{"formula": "chalcopyrite MgGeP₂", "case": "As on the P site (As_P), on 1 of 16 sublattice sites", "xc": "HSE06", "calculated widest gap in the density of states around EF [eV]": 2.094, "calculated energy separation between the highest filled and lowest empty states [eV]": 2.094, "experiment": "undoped MgGeP2 (sphalerite, F-43m): band gap 2.0 eV"}
{"formula": "SrGa₂S₂Se₂", "sg": "Cccm, no. 66", "case": "neutral Ga vacancy (V_Ga), 42-site supercell", "xc": "HSE06", "calculated widest gap in the density of states around EF [eV]": 1.339, "calculated energy separation between the highest filled and lowest empty states [eV]": 0.561, "cell spin magnetic moment [Bohr magnetons]": 1, "maximum local spin moment [Bohr magnetons]": 0.373}
{"formula": "Sc₂Bi₃SbTe₉", "sg": "Cm, no. 8", "case": "Zr on the Bi site (Zr_Bi) (site 1 of 3), x_Zr = 16.7%", "xc": "mBEEF", "calculated widest gap in the density of states around EF [eV]": 0.579, "calculated energy separation between the highest filled and lowest empty states [eV]": 0.340}
{"formula": "Hf₂Sn₂S₇Se", "sg": "Pm, no. 6", "xc": "HISS", "calculated widest gap in the density of states around EF [eV]": 1.093, "calculated energy separation between the highest filled and lowest empty states [eV]": 1.093}
{"formula": "ilmenite LiNbO₃", "case": "Zn on the Nb site (Zn_Nb), x_Zn = 25%", "xc": "DD-r²SCANH", "remark": "doubtful", "calculated widest gap in the density of states around EF [eV]": 3.171, "experiment": "undoped LiNbO3 (R3c): optical gap 3.78 eV (single crystal, indirect, non-reduced crystal, optical absorption)"}
{"formula": "Ga4AlAs5", "sg": "Cm", "xc": "LDA", "calculated widest gap in the density of states around EF [eV]": 0.578, "calculated energy separation between the highest filled and lowest empty states [eV]": 0.578, "experiment": "Al0.2Ga0.8As (alloy, F-43m): band gap 1.76 eV (film, low temperature, -400 mV bias, photocurrent onset)"}
{"formula": "CaMg₂AsBi", "sg": "P3m1, no. 156", "case": "P on the Bi site (P_Bi), on 1 of 9 sublattice sites", "xc": "DD-r²SCANH", "calculated widest gap in the density of states around EF [eV]": 1.691, "calculated energy separation between the highest filled and lowest empty states [eV]": 1.691}
{"formula": "ordered Cs₁.₅Li₁.₅As", "sg": "R3̄m, no. 166", "case": "Sn on the As site (Sn_As), on 1 of 8 sublattice sites", "xc": "r²SCAN50", "remark": "doubtful", "calculated widest gap in the density of states around EF [eV]": 2.904, "calculated energy separation between the highest filled and lowest empty states [eV]": 2.904}
{"formula": "SrAl4O7", "sg": "C2/c", "case": "Mn substituting for Al (site 1 of 2), 1 in 8", "xc": "M05-2X", "calculated widest gap in the density of states around EF [eV]": 7.700, "calculated energy separation between the highest filled and lowest empty states [eV]": 7.700, "cell spin magnetic moment [Bohr magnetons]": 4, "maximum local spin moment [Bohr magnetons]": 3.704, "experiment": "SrAl4O7 (C2/c): optical gap 5.11 eV (powder, doped with 15% Dy3+, combustion synthesis, UV absorption)"}
{"formula": "K₂MgC₂O₆", "sg": "R3̄m, no. 166", "case": "neutral C vacancy (V_C), 44-site supercell", "xc": "PBEsol0", "calculated widest gap in the density of states around EF [eV]": 2.389, "calculated energy separation between the highest filled and lowest empty states [eV]": 0.000, "cell spin magnetic moment [Bohr magnetons]": 4, "maximum local spin moment [Bohr magnetons]": 1.251}
{"formula": "Cd6HgS3Te4", "sg": "R3m", "case": "neutral S-on-Te antisite (site 3 of 4), 42-atom cell", "xc": "HISS", "calculated widest gap in the density of states around EF [eV]": 0.768, "calculated energy separation between the highest filled and lowest empty states [eV]": 0.768}
{"formula": "HZn₂BO₄", "sg": "P2₁, no. 4", "case": "neutral O vacancy (V_O) (site 4 of 4), 32-site supercell", "xc": "r²SCAN", "calculated widest gap in the density of states around EF [eV]": 3.437, "calculated energy separation between the highest filled and lowest empty states [eV]": 3.437, "experiment": "undoped HZn2BO4 (P21): band gap 5.33 eV (powder, 295 K, diffuse reflectance)"}
{"formula": "RhGaSe₃", "case": "neutral Rh vacancy (V_Rh) in a sheet, 20-site supercell", "xc": "TASK", "remark": "doubtful: the cell, or its vacuum, may be too small for this result", "calculated widest gap in the density of states around EF [eV]": 0.550, "calculated energy separation between the highest filled and lowest empty states [eV]": 0.051}
{"formula": "Ga₂Al₂P₃Sb", "sg": "P3m1, no. 156", "xc": "HSE06", "calculated widest gap in the density of states around EF [eV]": 0.639, "calculated energy separation between the highest filled and lowest empty states [eV]": 0.639}
{"formula": "Rb₂PdCl₄F₂", "sg": "C2/m, no. 12", "xc": "RS-DDH", "calculated widest gap in the density of states around EF [eV]": 3.772, "calculated energy separation between the highest filled and lowest empty states [eV]": 3.772}
{"formula": "rutile SnO₂", "xc": "r²SCAN", "remark": "doubtful: two programs disagree under PBEsol", "calculated widest gap in the density of states around EF [eV]": 1.733, "calculated energy separation between the highest filled and lowest empty states [eV]": 1.733, "experiment": "band gap 3.6 eV (300 K, optical)"}
{"formula": "K₂AcLaS₄", "sg": "P2/m, no. 10", "xc": "HSE06", "calculated widest gap in the density of states around EF [eV]": 3.629, "calculated energy separation between the highest filled and lowest empty states [eV]": 3.629}
{"formula": "Ca₂VO₃", "sg": "C2/m, no. 12", "case": "Zr on the vanadium site (Zr_V), on 1 of 8 sublattice sites", "xc": "HLE17", "remark": "doubtful", "calculated widest gap in the density of states around EF [eV]": 0.549, "calculated energy separation between the highest filled and lowest empty states [eV]": 0.216}
{"formula": "Mo₄S₅Se₂Te", "case": "neutral Se vacancy (V_Se) (site 2 of 2) in a sheet, 36-site supercell", "xc": "SOGGA", "calculated widest gap in the density of states around EF [eV]": 0.941, "calculated energy separation between the highest filled and lowest empty states [eV]": 0.941}
{"formula": "Ba3NiO4", "sg": "R-3c", "xc": "HSE06", "calculated widest gap in the density of states around EF [eV]": 3.529, "calculated energy separation between the highest filled and lowest empty states [eV]": 3.529, "maximum local spin moment [Bohr magnetons]": 1.516}
{"formula": "MgGeNb₂O₈", "sg": "Cm, no. 8", "case": "neutral Nb vacancy (V_Nb) (site 1 of 2), 36-site supercell", "xc": "PBEsol0", "remark": "doubtful", "calculated widest gap in the density of states around EF [eV]": 1.482}
{"formula": "Ge8SSe2Te5", "sg": "Pm", "case": "Sn substituting for Ge (site 8 of 8), 1 in 16", "xc": "TASK", "calculated widest gap in the density of states around EF [eV]": 0.641, "calculated energy separation between the highest filled and lowest empty states [eV]": 0.641}
{"formula": "post-perovskite MgGeO3", "sg": "Cmcm", "case": "Mo substituting for Ge, 1 in 6", "xc": "HSE06", "calculated widest gap in the density of states around EF [eV]": 2.142, "calculated energy separation between the highest filled and lowest empty states [eV]": 2.142, "cell spin magnetic moment [Bohr magnetons]": 2, "experiment": "undoped MgGeO3 (Pbca): optical gap 5.68 eV (polycrystal, 295 K, diffuse reflectance)"}
{"formula": "C-type Y₂O₃", "case": "Ce on the Y site (Ce_Y) (site 1 of 2), on 1 of 16 sublattice sites", "xc": "DSH", "remark": "doubtful", "calculated widest gap in the density of states around EF [eV]": 5.181, "experiment": "undoped Y2O3 (Ia-3): band gap 5.6 eV (approximate)"}